Within TM, Zn2BeSeTe2 [P3m1] is found to have an average volume per atom of 24.0 Å³ per atom. In2RuZr6 [P-62m] was studied in DFT-HSE06, where its bulk modulus B equals 106 GPa. Within PET-MAD-S 1.6 (machine-learned potential), Li3TaO4 [C2/m] (-3% biaxial strain in the (001) plane) is found to have an average volume per atom of 8.9 Å³ per atom. Measurements on unstrained Li3TaO4 (C2/c) find a volume of 9.43 Å³/atom (293 K, diffraction). Hg3PI3 [Pm] was studied in mTASK, where its direction-averaged hole mass mh (harmonic mean) equals 0.340 m0. IrNaRb2O6 [Fm-3m] was studied in evGW0@PBEsol, where its energy at which optical absorption first reaches 10 per micrometre equals 2.667 eV, its reflectance (589 nm) equals 26.36 %, its n(589 nm) equals 3.109, its extinction coefficient κ (λ = 589 nm) equals 0.059, its n(193 nm) equals 1.459 and its extinction coefficient κ (λ = 193 nm) equals 0.001. Within DD-r2SCANH, MgHfIrTl [F-43m] (on the lattice of MgHfIrAl) is found to have a computed minimum direct energy gap of 1.766 eV. ordered TaAs0.4P0.6 [P-6m2] was studied in PET-OMat-S (machine-learned potential), where its Hill shear modulus equals 119.0 GPa, its modulus of elasticity (Hill average) equals 294.2 GPa, its elastic tensor component C11 equals 272.3 GPa, its elastic tensor component C12 equals 113.5 GPa, its elastic tensor component C13 equals 135.0 GPa and its elastic tensor component C33 equals 396.2 GPa. Within evGW0@r2SCAN, AgCaCl3 [P-31m] is found to have a computed minimum direct energy gap of 5.851 eV.